Computed values

crystal & space group & theory & atomic volume [A^3/atom] & expt. \\
\hline
LaRh2Si2 & Fmmm & PBEsol+U & 17.1 & - \\
Ti2Pt3Ni3 & Pmmm & PBEsol & 13.1 & - \\
CoNi4Cu5 & C2/m & EAM (force field) & 11.4 & - \\
RuAl8 & I4/mmm & PBEsol & 15.3 & - \\
PbGe5Se6 & P-62m & PET-OMat-S (machine-learned potential) & 24.2 & - \\
Cd3Zn3TeS3Se2 & Cm & Stillinger-Weber (force field) & 24.7 & - \\
ordered TlBr0.8I0.2 & C2/m & PET-OMat-S (machine-learned potential) & 40.0 & - \\
InAl2N3 & Imm2 & PBEsol & 11.9 & - \\
Ta3Mo & P4/nmm & MACE-MPA-0 (machine-learned potential) & 17.6 & - \\
Sr3LiPd3 & Cmcm & HSE06 & 25.8 & - \\
HfTaSe2Te2 & Cm & r²SCAN+D3(BJ) & 26.0 & - \\
Zn3S2Te & Imm2 & Stillinger-Weber (force field) & 22.8 & - \\
HfTa4Si3 & I4/mcm & PET-OMat-S (machine-learned potential) & 16.3 & - \\
PoSe & P4/mmm & HSE06 & 30.3 & - \\
CeIrGe3 & I4mm & PBEsol & 19.0 & - \\
ZnSe & R-3m & HSE06+D3 & 23.2 & ZnSe (F-43m): volume 22.76 Å³/atom (diffraction) \\